DFT results

Zr₄AsN₂S (P6̄m2) | vdW-DF2 (remark: doubtful: it includes the strain energy of another functional's geometry) | energy of formation -1.4 eV/atom
Zr₂VMnGe₂ (P4̄m2), (001) face, 7.1 Å slab | r2SCAN (remark: doubtful) | net moment 0.3 μB/atom
V₂Pd (Fd3̄m) | PBEsol (remark: doubtful: the average over energy may be far from the value at the Fermi level itself, and can even change the other way) | density of states within about 0.4 eV of the Fermi level 0.955 states/eV per atom
strontium orthostannate (P4₂/ncm), Mn_Sn, 1/4 substitution | PBEsol | lattice constant a 5.600 Å | lattice constant c 12.64 Å | mean distance from the doped site to its 6 nearest neighbours 1.910 Å | change in volume per atom -4.261 %
LiCl₂ (P1̄), Mg_Li, 1/8 substitution | LDA (remark: doubtful: it includes the strain energy of another functional's geometry) | substitution energy -0.4 eV
barium indate (C2/c) | DD-RSH-CAM | calculated widest gap near the Fermi level 3.060 eV | calculated gap between filled and empty levels 3.060 eV; vs measured: Ba2In2O5 (Ima2): optical gap = 2.94 eV (at an unstated temperature, by diffuse reflectance spectroscopy, on a polycrystal)
SrAg₂Te₂ (C2/c), (001) face, 10.1 Å slab | HISS | ionization energy 5.4 eV
CsRbCd₂SbAs (P1) | HSE06 | volume 34 Å³/atom
YPd2Ga (Pnma) | HISS | density of states within about 0.4 eV of the Fermi level 0.409 states/eV per atom
TiSn₂Se₆ (C2/m), 2D form, 1L | rev-vdW-DF2 | density of states within about 0.2 eV of the Fermi level 0.254 states/eV per atom
Ga₃Al₃Sb₂PAs₃ (Cm), (010) face, 6.1 Å slab | r2SCAN | surface energy 0.7 J/m2
TiAuGa₂ (P4/mmm) | MS0 | density of states within about 0.4 eV of the Fermi level 0.450 states/eV per atom
ZB gallium arsenide, P_Ga, 1/16 substitution | r2SCAN+D3(BJ)-ATM | substitution energy 2.9 eV
MgScCo₄B₄ (P4/mmm), neutral B_Co, supercell of 40 atoms | rVV10 | density of states within about 0.4 eV of the Fermi level 0.469 states/eV per atom
ordered ScP₀.₅As₀.₅ (R3̄m), (112̄0) face, 9.4 Å slab | SCAN+rVV10 (remark: doubtful: it includes the strain energy of another functional's geometry) | surface energy 1.7 J/m2
Y₃Au₃Ag₃InGa₂ (Imm2) | r2SCAN | density of states within about 0.4 eV of the Fermi level 0.343 states/eV per atom | highest zone-centre vibration of the computed cell 182.9 cm⁻¹
orthorhombic ruthenium diboride, Y_Ru, 1/8 substitution | PBEsol | density of states within about 0.4 eV of the Fermi level 0.299 states/eV per atom
K₃ScH₆ (C2/m) | evGW0@PBEsol | calculated band gap 6.3 eV
Y₆AsSb₅ (C2/m) | HSE06 (remark: doubtful: it includes the strain energy of another functional's geometry) | energy of formation -1.5 eV/atom
Zr₂NiGeSi (C2/m) | LDA (remark: doubtful: it includes the strain energy of another functional's geometry) | energy of formation -1.0 eV/atom
TiAuAl₂ (P4/mmm), neutral V_Al, relative to the pure elements, supercell of 32 atoms | SevenNet-l3i5 (machine-learned potential) | defect formation energy 1.2 eV
HgZn₃STe₃ (P3m1), neutral V_Te (next to 3 Hg and 1 Zn), supercell of 32 atoms | MS0 | calculated gap between filled and empty levels 0.132 eV
ordered Hf₀.₄Zr₀.₆N (I4/mmm), (110) face, 9.1 Å slab | PBEsol | surface energy 1.7 J/m2
Ti2Ru (P4/mmm), neutral Ru vacancy, 24-atom cell | r2SCAN | density of states within about 0.4 eV of the Fermi level 0.904 states/eV per atom
La₄Sc, (110)-oriented film, parent-cubic {100} orientation, thickness of about 8 Å, with replacement of the outermost lanthanum by yttrium | HISS | calculated band gap 0.0 eV
Cs₄SrSn₃Se₉ (R3), neutral V_Cs (8-fold site), relative to the pure elements, supercell of 34 atoms | WC (remark: doubtful: it includes the strain energy of another functional's geometry) | defect formation energy 3.9 eV
BaNiGa₂ (R3̄m), (112̄0) face, 10.4 Å slab | SevenNet-0 (machine-learned potential) | surface energy 0.7 J/m2
ordered Ta₀.₂₅Nb₀.₇₅O₂ (Immm), (001) face, 3.5 Å slab | r2SCAN | surface energy 1.4 J/m2
CsCrSe₂ (R3̄m), (112̄0) face, 7.7 Å slab | HISS | ionization energy 4.1 eV
thallium metaphosphate (P2₁/c), (001) face, 18.1 Å slab | r2SCAN+rVV10 (remark: doubtful: it includes the strain energy of another functional's geometry) | surface energy 0.3 J/m2
Cd₂OTe (I4̄2d) | r2SCAN | lattice constant a 5.797 Å | lattice constant c 11.33 Å
Bi3STe2 (P-3m1), Al on the Bi site (next to 3 S), 1 of 18 replaced | r2SCAN+D3(BJ) | substitution energy -0.8 eV